Relaxed structures from a DFT study of Si on Cd's site in CdTe (F-43m)

They can include metastable forms and reference structures, such as a clean host or a free molecule. Learned potentials proposed many of the starting structures, and made any amorphous part.

A periodic cell (Cd26SiTe27, charge +2), relaxed in r2SCAN+rVV10 with forces of up to 0.12 eV/Å left:
54
Lattice="9.7754 0 -9.7754 0 9.7754 -9.7754 9.7754 9.7754 0" pbc="T T T"
Te 11.264 11.265 -18.057
Te 18.049 18.042 -18.051
Te 14.669 14.663 -17.924
Te 14.664 11.401 -14.662
Te 11.407 14.664 -14.656
Te 17.923 14.662 -14.668
Te 14.666 17.923 -14.666
Te 11.4 8.153 -14.633
Te 8.163 11.388 -14.633
Cd 6.517 6.525 -13.032
Cd 9.78 9.778 -12.985
Cd 13.033 13.037 -13.026
Te 11.39 4.91 -11.391
Te 8.136 8.137 -11.413
Te 14.635 8.152 -11.398
Te 4.914 11.388 -11.384
Te 11.408 11.409 -11.407
Te 8.156 14.63 -11.396
Te 14.656 14.665 -11.401
Te 18.056 11.263 -11.272
Te 11.278 18.046 -11.278
Cd 9.775 6.572 -9.775
Cd 6.562 9.778 -9.769
Cd 12.988 9.778 -9.776
Cd 9.774 13.003 -9.772
Si 9.774 19.538 -9.777
Cd 6.494 3.285 -9.7
Cd 3.274 6.51 -9.694
Te 8.157 4.91 -8.161
Te 14.634 11.387 -8.165
Te 11.393 14.632 -8.155
Te 11.411 8.135 -8.137
Te 4.913 8.155 -8.148
Te 8.142 11.407 -8.139
Cd 9.768 9.774 -6.557
Cd 6.498 0.089 -6.496
Cd 3.264 3.264 -6.513
Cd 9.694 3.295 -6.486
Cd 0.08 6.508 -6.497
Cd 6.509 6.509 -6.506
Cd 13.037 6.528 -6.517
Cd 3.272 9.713 -6.5
Cd 6.523 13.038 -6.52
Te 4.888 4.872 -4.889
Te 8.152 8.148 -4.91
Te 11.386 11.386 -4.919
Cd 3.289 0.093 -3.287
Cd 0.081 3.288 -3.283
Cd 6.511 3.263 -3.26
Cd 3.272 6.507 -3.266
Cd 9.706 6.507 -3.268
Cd 6.502 9.708 -3.272
Cd 3.28 3.288 -0.073
Cd 6.504 6.508 -0.077

A periodic cell (Cd26SiTe27), relaxed in r2SCAN+rVV10:
54
Lattice="9.7754 0 -9.7754 0 9.7754 -9.7754 9.7754 9.7754 0" pbc="T T T"
Cd 16.278 16.319 -19.479
Te 11.242 11.269 -18.104
Te 14.616 14.594 -17.961
Te 17.796 17.958 -17.764
Cd 19.504 16.303 -16.259
Te 11.386 8.165 -14.669
Te 14.656 11.345 -14.708
Te 11.396 14.604 -14.733
Te 17.923 14.602 -14.652
Te 14.663 17.845 -14.672
Te 8.133 11.441 -14.639
Cd 13.054 13.026 -13.092
Cd 9.869 16.316 -13.064
Cd 6.557 6.503 -13.038
Cd 13.054 6.593 -13.027
Cd 9.781 9.821 -13.03
Cd 16.339 9.816 -12.997
Te 11.574 17.944 -11.519
Te 11.407 4.933 -11.409
Te 8.152 8.157 -11.422
Te 14.686 8.181 -11.372
Te 4.938 11.432 -11.43
Te 11.416 11.438 -11.413
Te 14.704 14.607 -11.443
Te 8.191 14.757 -11.375
Te 18.024 11.385 -11.301
Cd 3.328 6.511 -9.838
Cd 9.778 6.566 -9.767
Cd 6.543 9.805 -9.782
Cd 13.036 9.827 -9.769
Cd 9.797 13.081 -9.777
Si 9.704 19.303 -9.846
Cd 6.533 3.273 -9.744
Te 4.909 8.15 -8.175
Te 8.172 11.425 -8.159
Te 11.401 14.742 -8.167
Te 8.149 4.923 -8.146
Te 11.42 8.167 -8.144
Te 14.645 11.443 -8.123
Cd 9.749 3.215 -6.585
Cd 13.032 6.49 -6.558
Cd 3.202 9.769 -6.603
Cd 3.248 3.352 -6.532
Cd 6.533 6.57 -6.488
Cd 9.799 9.818 -6.513
Cd 6.501 13.033 -6.535
Cd 6.421 0.06 -6.411
Te 4.895 4.932 -4.873
Te 8.189 8.174 -4.87
Te 11.443 11.435 -4.903
Cd 3.369 0.046 -3.341
Cd 0.049 3.262 -3.239
Cd 6.57 3.365 -3.227
Cd 3.205 3.21 -0.068

A periodic cell (Cd26SiTe27, charge +1, net moment 1 μB), relaxed in r2SCAN+rVV10:
54
Lattice="9.7754 0 -9.7754 0 9.7754 -9.7754 9.7754 9.7754 0" pbc="T T T"
Te 11.264 11.278 -18.08
Te 14.64 14.619 -17.947
Te 17.924 18.004 -17.915
Cd 9.775 6.521 -16.264
Te 11.385 8.164 -14.657
Te 14.661 11.354 -14.692
Te 11.402 14.625 -14.706
Te 17.92 14.62 -14.666
Te 14.666 17.867 -14.674
Te 8.136 11.421 -14.64
Cd 13.051 13.025 -13.074
Cd 6.549 6.507 -13.035
Cd 13.048 6.571 -13.031
Cd 9.78 9.815 -13.015
Te 11.4 4.925 -11.406
Te 8.149 8.153 -11.425
Te 14.663 8.178 -11.382
Te 4.929 11.413 -11.425
Te 11.414 11.435 -11.413
Te 14.688 14.624 -11.431
Te 8.176 14.714 -11.387
Te 11.431 17.997 -11.404
Te 18.041 11.328 -11.291
Cd 3.313 6.511 -9.79
Cd 16.27 6.532 -9.766
Cd 9.782 6.577 -9.776
Cd 6.558 9.805 -9.786
Cd 13.021 9.822 -9.772
Cd 9.795 13.066 -9.778
Si 9.754 19.442 -9.808
Cd 6.519 3.275 -9.716
Te 8.157 4.923 -8.159
Te 4.917 8.157 -8.178
Te 8.167 11.425 -8.159
Te 11.405 14.708 -8.161
Te 11.421 8.162 -8.148
Te 14.644 11.426 -8.131
Cd 3.233 9.727 -6.564
Cd 6.457 0.061 -6.452
Cd 9.713 3.245 -6.547
Cd 3.263 3.338 -6.518
Cd 13.028 6.503 -6.55
Cd 6.532 6.562 -6.503
Cd 9.798 9.813 -6.537
Cd 6.507 13.019 -6.533
Te 4.899 4.933 -4.881
Te 8.187 8.17 -4.895
Te 11.433 11.421 -4.912
Cd 3.335 0.053 -3.323
Cd 0.068 3.271 -3.264
Cd 9.807 6.527 -3.287
Cd 6.543 3.341 -3.243
Cd 6.546 9.759 -3.245
Cd 3.244 3.245 -0.085

A periodic cell (Cd63SiTe64), relaxed in r2SCAN+rVV10:
128
Lattice="-13.0339 0 13.0339 0 13.0339 13.0339 -13.0339 13.0339 0" pbc="T T T"
Cd -3.251 3.241 0.03
Cd -6.491 6.487 0.002
Cd -0.028 3.185 3.198
Cd -9.793 6.559 3.245
Cd -9.845 13.002 3.178
Cd -6.537 3.295 3.273
Cd -3.256 6.53 3.272
Cd -3.373 0.032 3.38
Te -4.893 4.906 4.902
Te -8.149 8.16 4.89
Te -11.426 11.4 4.884
Te -14.682 14.672 4.915
Cd -6.519 0.02 6.522
Cd -9.769 3.291 6.508
Cd -3.259 3.297 6.542
Cd -6.511 6.556 6.531
Cd -9.781 9.793 6.517
Cd -13.043 13.035 6.522
Cd -9.788 16.259 6.481
Te -8.138 4.904 8.148
Te -11.407 8.145 8.142
Te -14.67 11.394 8.145
Te -17.917 14.671 8.148
Te -4.873 8.166 8.165
Te -8.142 11.402 8.153
Te -11.41 14.656 8.15
Te -14.659 17.947 8.171
Cd -9.659 0.02 9.676
Cd -13.007 3.234 9.793
Cd -6.489 3.297 9.773
Cd -9.768 6.536 9.777
Cd -13.035 9.776 9.776
Cd -6.501 9.8 9.795
Cd -16.29 13.038 9.775
Cd -9.777 13.034 9.777
Cd -3.216 13.04 9.821
Cd -13.033 16.298 9.778
Cd -6.511 16.269 9.772
Cd -9.763 19.512 9.754
Cd -16.257 19.607 9.811
Te -11.405 4.895 11.404
Te -14.667 8.139 11.4
Te -8.135 8.151 11.411
Te -17.917 11.391 11.395
Te -11.405 11.397 11.407
Te -4.87 11.412 11.437
Te -21.144 14.665 11.386
Te -14.66 14.659 11.407
Te -8.15 14.658 11.413
Te -17.896 17.946 11.409
Te -11.408 17.925 11.412
Te -14.636 21.244 11.431
Cd -9.834 3.183 12.991
Cd -13.038 6.528 13.038
Cd -16.289 9.775 13.035
Cd -9.775 9.776 13.037
Cd -19.536 13.029 13.028
Cd -13.032 13.034 13.036
Cd -6.522 13.04 13.049
Cd -16.287 16.299 13.035
Cd -9.777 16.298 13.038
Cd -19.586 19.512 13.042
Cd -13.029 19.575 13.039
Si -13.093 25.831 12.984
Cd -16.314 22.807 13.1
Te -24.587 14.519 14.509
Te -21.173 11.392 14.642
Te -21.234 17.847 14.635
Te -14.664 4.891 14.666
Te -17.92 8.14 14.664
Te -11.403 8.141 14.666
Te -14.659 11.397 14.664
Te -8.146 11.398 14.672
Te -17.912 14.656 14.66
Te -11.403 14.658 14.666
Te -4.912 14.674 14.69
Te -14.653 17.926 14.662
Te -8.164 17.939 14.667
Te -17.954 21.131 14.673
Te -11.413 21.229 14.654
Te -14.799 24.446 14.821
Cd -19.545 9.785 16.296
Cd -13.03 9.776 16.296
Cd -16.286 13.035 16.295
Cd -9.773 13.038 16.298
Cd -19.582 16.264 16.275
Cd -13.03 16.297 16.294
Cd -22.827 19.5 16.268
Cd -16.31 19.518 16.303
Cd -19.576 22.782 16.298
Cd -13.082 22.793 16.327
Te -14.657 8.15 17.934
Te -17.911 11.402 17.929
Te -11.397 11.398 17.926
Te -21.228 14.611 17.866
Te -14.652 14.657 17.923
Te -8.149 14.672 17.927
Te -24.46 17.849 17.867
Te -17.939 17.866 17.916
Te -11.402 17.936 17.909
Te -21.197 21.117 17.901
Te -14.679 21.128 17.949
Te -17.979 24.391 17.972
Cd -19.564 13.038 19.537
Cd -26.058 19.511 19.515
Cd -19.556 19.514 19.54
Cd -22.8 22.781 19.525
Cd -16.272 9.798 19.572
Cd -13.021 13.037 19.555
Cd -16.292 16.273 19.559
Cd -13.035 19.524 19.574
Cd -16.3 22.786 19.568
Te -24.426 21.13 21.147
Te -21.132 24.387 21.128
Te -14.631 11.41 21.207
Te -17.904 14.625 21.196
Te -11.381 14.667 21.17
Te -21.181 17.864 21.155
Te -14.656 17.874 21.2
Te -17.915 21.122 21.179
Cd -16.28 19.517 22.817
Cd -25.995 22.806 22.791
Cd -19.526 22.784 22.796
Te -24.278 24.436 24.319
Te -17.904 17.875 24.439
Te -21.144 21.121 24.415
Te -14.584 14.623 24.529
Cd -22.759 22.78 26.019

A periodic cell (Cd63SiTe64, charge +2), relaxed in r2SCAN+rVV10:
128
Lattice="-13.0339 0 13.0339 0 13.0339 13.0339 -13.0339 13.0339 0" pbc="T T T"
Si 0 0 0.001
Cd -3.273 3.275 0.073
Cd -9.77 9.773 0.078
Cd -3.273 0.085 3.272
Cd -6.535 3.274 3.272
Cd -0.079 3.281 3.278
Cd -9.762 6.502 3.273
Cd -3.275 6.534 3.275
Cd -12.96 9.771 3.269
Cd -6.503 9.761 3.277
Cd -9.77 12.969 3.267
Te -4.888 4.882 4.888
Te -8.146 8.139 4.89
Te -11.409 11.412 4.917
Te -14.653 14.655 4.919
Cd -9.763 3.274 6.5
Cd -3.274 3.274 6.536
Cd -6.518 6.513 6.518
Cd -16.291 9.784 6.524
Cd -9.76 9.761 6.533
Cd -3.276 9.76 6.503
Cd -9.778 16.295 6.527
Cd -13.031 13.036 6.573
Te -8.147 4.882 8.148
Te -11.414 8.143 8.145
Te -4.89 8.139 8.148
Te -8.146 11.412 8.147
Te -17.925 14.653 8.146
Te -14.654 17.922 8.147
Te -14.669 11.398 8.158
Te -11.398 14.67 8.158
Cd -9.758 0.087 9.757
Cd -12.96 3.277 9.76
Cd -6.502 3.274 9.764
Cd -16.292 6.532 9.777
Cd -9.761 6.534 9.761
Cd -3.273 6.502 9.762
Cd -19.547 9.784 9.78
Cd -13.027 9.783 9.78
Cd -6.533 9.761 9.76
Cd -0.074 9.773 9.771
Cd -16.288 13.044 9.781
Cd -9.782 13.03 9.782
Cd -3.268 12.967 9.768
Cd -13.042 16.29 9.783
Cd -6.525 16.295 9.778
Cd -9.781 19.552 9.782
Te -11.415 4.915 11.414
Te -8.144 8.142 11.415
Te -14.671 8.157 11.398
Te -17.911 11.398 11.4
Te -11.408 11.405 11.408
Te -4.916 11.412 11.409
Te -21.152 14.655 11.419
Te -14.662 14.66 11.408
Te -8.157 14.67 11.398
Te -17.923 17.922 11.416
Te -11.399 17.912 11.4
Te -14.656 21.151 11.412
Cd -9.764 3.275 12.961
Cd -13.035 6.576 13.034
Cd -16.29 9.783 13.042
Cd -9.78 9.783 13.027
Cd -3.267 9.771 12.958
Cd -19.497 13.034 13.039
Cd -13.035 13.036 13.034
Cd -6.573 13.035 13.031
Cd -16.287 16.291 13.029
Cd -9.783 16.29 13.041
Cd -13.035 19.502 13.035
Cd -19.549 19.555 13.041
Te -24.588 14.519 14.52
Te -14.519 24.583 14.519
Te -14.656 4.915 14.654
Te -17.925 8.143 14.655
Te -11.398 8.156 14.671
Te -21.153 11.412 14.662
Te -14.662 11.405 14.661
Te -8.157 11.398 14.67
Te -17.912 14.67 14.673
Te -11.408 14.659 14.662
Te -4.917 14.655 14.652
Te -21.209 17.894 14.664
Te -14.671 17.912 14.672
Te -8.146 17.921 14.654
Te -17.89 21.212 14.66
Te -11.413 21.152 14.659
Cd -9.777 6.53 16.291
Cd -13.043 9.783 16.288
Cd -6.522 9.783 16.29
Cd -16.289 13.029 16.288
Cd -9.782 13.043 16.288
Cd -19.545 16.295 16.291
Cd -13.029 16.29 16.287
Cd -16.291 19.55 16.29
Te -14.655 8.142 17.925
Te -17.924 11.413 17.925
Te -11.399 11.397 17.912
Te -21.21 14.662 17.895
Te -14.673 14.67 17.913
Te -8.145 14.653 17.924
Te -24.438 17.895 17.897
Te -17.924 17.926 17.923
Te -11.415 17.922 17.924
Te -21.177 21.182 17.924
Te -14.661 21.212 17.892
Te -17.891 24.442 17.892
Cd -9.779 9.783 19.545
Cd -13.04 13.032 19.497
Cd -16.293 16.295 19.544
Cd -13.04 19.555 19.549
Cd -19.55 26.064 19.55
Cd -19.553 13.04 19.552
Cd -26.062 19.556 19.556
Cd -19.553 19.555 19.552
Te -14.66 11.41 21.154
Te -17.894 14.661 21.21
Te -11.418 14.655 21.151
Te -21.182 17.927 21.184
Te -14.665 17.895 21.208
Te -24.442 21.213 21.214
Te -17.926 21.183 21.179
Te -21.209 24.441 21.209
Te -17.894 17.895 24.439
Te -21.213 21.213 24.444
Te -14.517 14.516 24.584
Te -24.582 24.587 24.584
Cd -19.555 19.555 26.063

A periodic cell (Cd63SiTe64), relaxed in r2SCAN+rVV10:
128
Lattice="-13.0339 0 13.0339 0 13.0339 13.0339 -13.0339 13.0339 0" pbc="T T T"
Cd -3.255 3.245 0.023
Cd -0.031 3.211 3.221
Cd -9.79 6.558 3.248
Cd -9.811 12.994 3.219
Cd -3.34 0.015 3.345
Cd -6.535 3.29 3.264
Cd -3.258 6.528 3.268
Te -4.891 4.907 4.894
Te -8.144 8.161 4.887
Te -11.422 11.397 4.896
Te -14.681 14.672 4.912
Cd -6.517 0.016 6.521
Cd -9.774 3.285 6.507
Cd -3.259 3.291 6.538
Cd -6.514 6.538 6.525
Cd -9.773 9.78 6.523
Cd -13.044 13.028 6.528
Cd -6.527 13.022 6.505
Cd -9.781 16.258 6.502
Cd -13.033 19.506 6.481
Te -8.142 4.906 8.148
Te -11.409 8.145 8.14
Te -14.673 11.394 8.147
Te -17.917 14.673 8.149
Te -4.88 8.167 8.154
Te -8.149 11.409 8.157
Te -11.414 14.661 8.155
Te -14.665 17.943 8.168
Cd -9.685 0.013 9.696
Cd -13.015 3.248 9.784
Cd -6.493 3.289 9.775
Cd -9.772 6.53 9.775
Cd -3.233 6.568 9.799
Cd -13.037 9.765 9.774
Cd -6.51 9.786 9.788
Cd -16.294 13.03 9.775
Cd -9.782 13.031 9.784
Cd -3.235 13.025 9.802
Cd -13.036 16.294 9.784
Cd -6.514 16.258 9.766
Cd -9.766 19.515 9.759
Te -11.404 4.899 11.404
Te -14.669 8.138 11.4
Te -8.143 8.15 11.41
Te -17.921 11.395 11.398
Te -11.408 11.396 11.406
Te -4.883 11.407 11.428
Te -21.153 14.672 11.387
Te -14.659 14.657 11.405
Te -8.153 14.663 11.415
Te -17.898 17.942 11.401
Te -11.408 17.927 11.412
Te -14.641 21.234 11.427
Cd -9.809 3.211 13.003
Cd -13.035 6.518 13.032
Cd -16.294 9.765 13.032
Cd -9.777 9.769 13.037
Cd -19.539 13.029 13.026
Cd -13.03 13.026 13.037
Cd -6.523 13.035 13.047
Cd -16.283 16.291 13.029
Cd -9.778 16.296 13.04
Cd -19.586 19.506 13.031
Cd -6.489 19.516 13.033
Cd -13.029 19.565 13.037
Si -13.068 25.931 12.998
Cd -16.309 22.801 13.088
Te -21.169 11.394 14.646
Te -24.521 14.578 14.579
Te -21.209 17.868 14.647
Te -14.668 4.9 14.665
Te -17.922 8.141 14.659
Te -11.405 8.14 14.665
Te -14.662 11.396 14.66
Te -8.148 11.398 14.671
Te -17.911 14.66 14.655
Te -11.4 14.661 14.665
Te -4.906 14.676 14.686
Te -14.655 17.925 14.656
Te -8.163 17.945 14.667
Te -17.948 21.132 14.663
Te -11.414 21.223 14.652
Te -14.741 24.424 14.777
Cd -19.541 9.776 16.291
Cd -13.033 9.768 16.294
Cd -16.283 13.029 16.289
Cd -9.771 13.032 16.299
Cd -19.564 16.257 16.288
Cd -13.029 16.293 16.288
Cd -22.825 19.511 16.276
Cd -16.308 19.517 16.295
Cd -19.565 22.769 16.284
Cd -13.067 22.781 16.328
Te -14.66 8.15 17.93
Te -17.911 11.405 17.92
Te -11.398 11.397 17.922
Te -21.206 14.622 17.896
Te -14.652 14.661 17.916
Te -8.147 14.677 17.923
Te -24.456 17.869 17.891
Te -17.932 17.883 17.919
Te -11.4 17.939 17.906
Te -21.191 21.134 17.91
Te -14.679 21.13 17.94
Te -17.961 24.389 17.956
Cd -13.022 13.032 19.55
Cd -19.553 19.519 19.548
Cd -22.818 22.765 19.537
Cd -16.277 9.789 19.565
Cd -16.301 16.259 19.554
Cd -13.036 19.517 19.573
Cd -16.288 22.772 19.561
Te -21.146 24.386 21.144
Te -14.635 11.405 21.195
Te -17.918 14.628 21.183
Te -11.386 14.674 21.169
Te -21.181 17.881 21.168
Te -14.665 17.887 21.184
Te -24.435 21.129 21.155
Te -17.917 21.138 21.182
Cd -16.285 19.516 22.82
Cd -26.007 22.797 22.798
Cd -19.535 22.769 22.814
Te -17.917 17.885 24.437
Te -21.154 21.125 24.421
Te -24.322 24.42 24.364
Te -14.628 14.658 24.476
Cd -22.765 22.775 26.033

A periodic cell (Cd63SiTe64, charge +1, net moment 1 μB), relaxed in r2SCAN+rVV10:
128
Lattice="-13.0339 0 13.0339 0 13.0339 13.0339 -13.0339 13.0339 0" pbc="T T T"
Cd -9.748 9.752 0.006
Cd -3.257 3.245 0.053
Cd -0.056 3.229 3.24
Cd -9.797 12.969 3.231
Cd -3.307 0.034 3.31
Cd -6.534 3.282 3.277
Cd -9.773 6.531 3.261
Cd -3.264 6.528 3.271
Cd -13.028 9.758 3.277
Te -4.89 4.898 4.896
Te -8.144 8.155 4.89
Te -11.424 11.402 4.901
Te -14.674 14.66 4.915
Cd -9.759 3.281 6.503
Cd -3.269 3.283 6.537
Cd -6.511 6.538 6.524
Cd -9.773 9.774 6.526
Cd -19.549 13.032 6.519
Cd -13.04 13.033 6.547
Cd -6.52 13.032 6.513
Cd -9.781 16.265 6.5
Cd -13.026 19.527 6.499
Te -8.139 4.897 8.145
Te -11.411 8.14 8.144
Te -14.671 11.392 8.15
Te -17.919 14.658 8.146
Te -4.878 8.156 8.156
Te -8.145 11.407 8.151
Te -11.405 14.662 8.154
Te -14.658 17.931 8.156
Cd -9.723 0.029 9.73
Cd -12.983 3.243 9.779
Cd -6.494 3.282 9.763
Cd -9.765 6.529 9.769
Cd -13.031 9.773 9.777
Cd -6.518 9.777 9.78
Cd -16.288 13.035 9.777
Cd -9.779 13.028 9.781
Cd -3.24 12.986 9.792
Cd -13.036 16.292 9.781
Cd -6.512 16.269 9.773
Cd -9.766 19.52 9.764
Cd -16.28 19.569 9.787
Te -11.409 4.903 11.407
Te -14.67 8.142 11.396
Te -8.142 8.143 11.412
Te -17.912 11.389 11.395
Te -11.406 11.398 11.408
Te -4.898 11.41 11.428
Te -21.145 14.655 11.392
Te -14.661 14.659 11.405
Te -8.153 14.665 11.407
Te -17.91 17.931 11.409
Te -11.402 17.918 11.407
Te -14.645 21.197 11.422
Cd -9.787 3.228 12.969
Cd -13.034 6.546 13.034
Cd -16.287 9.772 13.037
Cd -9.775 9.774 13.033
Cd -3.275 9.765 13.032
Cd -19.514 13.028 13.028
Cd -13.032 13.031 13.035
Cd -6.545 13.039 13.046
Cd -16.285 16.293 13.03
Cd -9.777 16.292 13.042
Cd -19.567 19.528 13.04
Cd -13.029 19.54 13.038
Cd -6.501 19.53 13.03
Si -13.042 26.002 13.025
Te -24.547 14.548 14.549
Te -21.161 11.398 14.644
Te -21.212 17.871 14.645
Te -14.637 24.503 14.644
Te -14.661 4.903 14.659
Te -17.921 8.139 14.657
Te -11.397 8.145 14.67
Te -14.659 11.398 14.663
Te -8.15 11.395 14.673
Te -17.911 14.661 14.662
Te -11.402 14.658 14.665
Te -4.912 14.664 14.679
Te -14.659 17.918 14.665
Te -8.149 17.929 14.664
Te -17.924 21.165 14.668
Te -11.408 21.189 14.658
Cd -19.538 9.771 16.298
Cd -13.033 9.774 16.293
Cd -16.285 13.029 16.29
Cd -9.774 13.036 16.294
Cd -19.565 16.266 16.284
Cd -13.025 16.292 16.29
Cd -22.821 19.52 16.278
Cd -16.302 19.524 16.297
Cd -19.569 22.786 16.292
Te -14.655 8.143 17.926
Te -17.915 11.406 17.923
Te -11.394 11.394 17.918
Te -21.21 14.625 17.887
Te -14.657 14.663 17.916
Te -8.143 14.658 17.926
Te -24.453 17.871 17.888
Te -17.928 17.886 17.918
Te -11.403 17.929 17.918
Te -21.186 21.141 17.913
Te -14.671 21.164 17.921
Te -17.93 24.406 17.929
Cd -13.021 13.036 19.526
Cd -19.552 19.521 19.546
Cd -22.807 22.785 19.532
Cd -16.287 9.776 19.552
Cd -16.293 16.271 19.553
Cd -13.038 19.532 19.564
Cd -16.292 22.787 19.566
Te -14.637 11.406 21.173
Te -17.897 14.632 21.201
Te -11.388 14.661 21.16
Te -21.179 17.884 21.169
Te -14.657 17.879 21.201
Te -17.918 21.142 21.178
Te -24.429 21.162 21.177
Te -21.171 24.404 21.172
Cd -16.284 19.527 22.817
Cd -26.062 22.796 22.795
Cd -19.53 22.786 22.807
Te -17.9 17.878 24.444
Te -21.175 21.16 24.427
Te -14.564 14.571 24.54
Te -24.452 24.498 24.469

A periodic cell (Cd26SiTe27, charge +2), relaxed in HSE06:
54
Lattice="9.7754 0 -9.7754 0 9.7754 -9.7754 9.7754 9.7754 0" pbc="T T T"
Te 11.249 11.246 -18.072
Te 18.073 18.063 -18.075
Te 14.667 14.662 -17.926
Te 14.663 11.399 -14.662
Te 11.404 14.664 -14.658
Te 17.925 14.662 -14.666
Te 14.665 17.926 -14.665
Te 11.402 8.151 -14.644
Te 8.162 11.39 -14.642
Cd 6.518 6.527 -13.031
Cd 9.781 9.777 -12.994
Cd 13.032 13.037 -13.025
Te 11.394 4.9 -11.394
Te 8.139 8.137 -11.41
Te 14.645 8.149 -11.401
Te 4.905 11.39 -11.387
Te 11.407 11.406 -11.407
Te 8.153 14.639 -11.398
Te 14.659 14.663 -11.4
Te 18.072 11.244 -11.254
Te 11.255 18.066 -11.253
Cd 9.775 6.562 -9.775
Cd 6.554 9.776 -9.769
Cd 12.996 9.776 -9.777
Cd 9.775 13.008 -9.773
Si 9.776 19.546 -9.776
Cd 6.497 3.284 -9.704
Cd 3.273 6.512 -9.701
Te 8.156 4.9 -8.157
Te 14.643 11.388 -8.163
Te 11.396 14.64 -8.154
Te 11.408 8.136 -8.14
Te 4.903 8.152 -8.146
Te 8.142 11.404 -8.141
Cd 6.5 0.086 -6.498
Cd 3.265 3.266 -6.512
Cd 9.702 3.291 -6.49
Cd 0.073 6.51 -6.499
Cd 6.507 6.508 -6.506
Cd 13.036 6.529 -6.518
Cd 3.271 9.72 -6.501
Cd 9.769 9.773 -6.55
Cd 6.523 13.038 -6.52
Te 4.887 4.872 -4.888
Te 8.148 8.145 -4.903
Te 11.389 11.389 -4.91
Cd 3.284 0.088 -3.283
Cd 0.075 3.285 -3.28
Cd 6.511 3.264 -3.261
Cd 3.271 6.508 -3.267
Cd 9.711 6.511 -3.266
Cd 6.505 9.717 -3.27
Cd 3.278 3.285 -0.068
Cd 6.506 6.511 -0.07

A periodic cell (Cd26SiTe27, charge +1, net moment 1 μB), relaxed in HSE06:
54
Lattice="9.7754 0 -9.7754 0 9.7754 -9.7754 9.7754 9.7754 0" pbc="T T T"
Te 11.26 11.274 -18.083
Te 14.642 14.623 -17.947
Te 17.936 18.013 -17.927
Cd 9.778 6.525 -16.273
Te 11.388 8.161 -14.662
Te 14.661 11.357 -14.69
Te 11.4 14.625 -14.703
Te 17.924 14.625 -14.665
Te 14.667 17.874 -14.675
Te 8.138 11.422 -14.644
Cd 13.049 13.025 -13.068
Cd 6.546 6.51 -13.031
Cd 13.049 6.564 -13.034
Cd 9.78 9.812 -13.018
Te 11.404 4.919 -11.41
Te 8.151 8.153 -11.421
Te 14.668 8.173 -11.387
Te 4.924 11.416 -11.425
Te 11.411 11.429 -11.411
Te 14.686 14.627 -11.424
Te 8.175 14.714 -11.391
Te 11.418 18.007 -11.396
Te 18.049 11.318 -11.286
Cd 3.303 6.518 -9.788
Cd 16.278 6.533 -9.769
Cd 9.784 6.568 -9.778
Cd 6.552 9.803 -9.786
Cd 13.024 9.817 -9.774
Cd 9.793 13.065 -9.778
Si 9.76 19.46 -9.804
Cd 6.524 3.273 -9.723
Te 8.155 4.919 -8.157
Te 4.912 8.155 -8.175
Te 11.418 8.16 -8.15
Te 8.167 11.42 -8.161
Te 11.406 14.707 -8.162
Te 14.649 11.427 -8.134
Cd 3.234 9.735 -6.562
Cd 6.466 0.06 -6.461
Cd 9.718 3.248 -6.546
Cd 3.264 3.333 -6.518
Cd 13.025 6.505 -6.547
Cd 6.531 6.558 -6.505
Cd 9.796 9.81 -6.535
Cd 6.51 13.02 -6.531
Te 4.899 4.926 -4.883
Te 8.183 8.168 -4.891
Te 11.431 11.421 -4.908
Cd 3.328 0.052 -3.316
Cd 0.063 3.269 -3.262
Cd 9.804 6.53 -3.282
Cd 6.541 3.335 -3.246
Cd 6.547 9.763 -3.245
Cd 3.244 3.247 -0.078

A periodic cell (Cd26SiTe27), relaxed in HSE06:
54
Lattice="9.7754 0 -9.7754 0 9.7754 -9.7754 9.7754 9.7754 0" pbc="T T T"
Cd 16.278 16.319 -19.479
Te 11.242 11.269 -18.104
Te 14.616 14.594 -17.961
Te 17.796 17.958 -17.764
Cd 19.504 16.303 -16.259
Te 11.386 8.165 -14.669
Te 14.656 11.345 -14.708
Te 11.396 14.604 -14.733
Te 17.923 14.602 -14.652
Te 14.663 17.845 -14.672
Te 8.133 11.441 -14.639
Cd 13.054 13.026 -13.092
Cd 9.869 16.316 -13.064
Cd 6.557 6.503 -13.038
Cd 13.054 6.593 -13.027
Cd 9.781 9.821 -13.03
Cd 16.339 9.816 -12.997
Te 11.574 17.944 -11.519
Te 11.407 4.933 -11.409
Te 8.152 8.157 -11.422
Te 14.686 8.181 -11.372
Te 4.938 11.432 -11.43
Te 11.416 11.438 -11.413
Te 14.704 14.607 -11.443
Te 8.191 14.757 -11.375
Te 18.024 11.385 -11.301
Cd 3.328 6.511 -9.838
Cd 9.778 6.566 -9.767
Cd 6.543 9.805 -9.782
Cd 13.036 9.827 -9.769
Cd 9.797 13.081 -9.777
Si 9.704 19.303 -9.846
Cd 6.533 3.273 -9.744
Te 4.909 8.15 -8.175
Te 8.172 11.425 -8.159
Te 11.401 14.742 -8.167
Te 8.149 4.923 -8.146
Te 11.42 8.167 -8.144
Te 14.645 11.443 -8.123
Cd 9.749 3.215 -6.585
Cd 13.032 6.49 -6.558
Cd 3.202 9.769 -6.603
Cd 3.248 3.352 -6.532
Cd 6.533 6.57 -6.488
Cd 9.799 9.818 -6.513
Cd 6.501 13.033 -6.535
Cd 6.421 0.06 -6.411
Te 4.895 4.932 -4.873
Te 8.189 8.174 -4.87
Te 11.443 11.435 -4.903
Cd 3.369 0.046 -3.341
Cd 0.049 3.262 -3.239
Cd 6.57 3.365 -3.227
Cd 3.205 3.21 -0.068
